## RhPtB₂ (space group I4̄m2), at p = 1.5 GPa
OFR2 results
computed band gap: 0.00 eV

## HfNbO4 (space group I-4m2), at 12 GPa
DFT-HSE06 results
computed band gap: 0.00 eV

## PdSrO₃ (space group P6₃mc)
DSH results
computed band gap: 4.75 eV

## SnO₂ (tin dioxide) (space group Ibam)
DFT-HSE06 results
computed band gap: 3.13 eV
expt.: SnO2 (rutile, P42/mnm): band gap = 3.7 eV

## WSnS₄ (space group R3m)
rVV10 results
computed band gap: 0.00 eV

## In4P3Sb (space group R3m), on the lattice of In4As3Sb
SCAN results
computed band gap: 0.00 eV

## HfMo₃S₇Te (space group P3m1)
HSE06+D3(BJ) results
computed band gap: 0.00 eV

## Sn₂ZrTe₆ (space group P3̄1m)
DFT (LDA) results
computed band gap: 0.00 eV

## ordered Cd₀.₂₅Hg₀.₂₅Zn₀.₅S (space group P4̄2m)
CAM-B3LYP results
computed band gap: 4.59 eV

## InScS₃ (space group Cmc2₁)
DD-r2SCANH results
computed band gap: 3.04 eV

## BiSeCl (bismuth selenochloride) (space group P6₃mc)
GW (G0W0 from PBEsol) results
computed band gap: 1.86 eV

## AgInTe₂ (silver indium telluride) (space group P4̄m2)
DFT-r2SCAN results
computed band gap: 0.23 eV
expt.: AgInTe2 (I-42d): band gap = 1.03 eV

## Ru₆Hf₂C (space group Fm3̄m)
DFT-HSE06 results
computed band gap: 0.00 eV

## SnBa₂S₄ (space group Ama2)
DFT-HSE06 results
computed band gap: 3.55 eV

## TiHf₂Pb₃O₉ (space group P3m1)
DFT-PBEsol results
computed band gap: 2.81 eV

## ZnMg₂Ba₃ (space group P4/mmm)
DFT-HSE06 results
computed band gap: 0.00 eV

## monoclinic Cu₂SiS₃
HSEsol+SOC results
computed band gap: 2.57 eV
expt.: band gap = 2.56 eV (powder)

## Ga₂InN₃ (space group I4̄m2), +3% [001] uniaxial strain, lateral dimensions fixed
DFT (LDA) results
computed band gap: 0.54 eV

## Cu₃NiLa₂ (space group Pmm2)
r2SCAN+rVV10 results
computed band gap: 0.00 eV

## Al₆PAs₄Sb (space group P3m1)
DFT (LDA) results
computed band gap: 0.50 eV

## PdTi₂Te₃Se₃ (space group R3)
DFT-HSE06 results
computed band gap: 0.34 eV

## Al₂GaAs₂Sb (space group I4̄m2), at p = 6 GPa
DFT-HSE06 results
computed band gap: 1.67 eV

## Bi₆S₂Se₂Te₅ (space group C2/m)
HSE06+D3(BJ) results
computed band gap: 0.94 eV

## Mn₃V₂Si (space group R3̄m)
PBEsol+SOC results
computed band gap: 0.00 eV

## Zr₂CSb (space group R3̄m)
DFT (LDA) results
computed band gap: 0.00 eV

## BiInMg (space group F4̄3m)
HSEsol results
remark: doubtful: the gap is so narrow that the bands may be crossed or inverted
computed band gap: 0.03 eV

## TaNa₃Se₄ (space group I4̄2m), at p = 3 GPa
DFT-HSE06 results
computed band gap: 3.09 eV

## In₂AuAsTe₂ (space group I4̄m2)
LDA+SOC results
computed band gap: 0.00 eV

## Al₂STe₂ (space group Imm2), fixed Ga₂STe₂ cell
DFT-HSE06 results
computed band gap: 3.25 eV

## AlVNb₂N₂ (space group Imm2)
HISS results
computed band gap: 0.00 eV

## Ba2ScSbO6 (space group Fm-3m)
DFT-HSE06 results
computed band gap: 5.31 eV
expt.: band gap = 4.2 eV (powder, diffuse reflectance)

## Cd₂OTe (space group I4̄2d)
r2SCAN+rVV10 results
remark: doubtful: the gap is so narrow that the bands may be crossed or inverted
computed band gap: 0.03 eV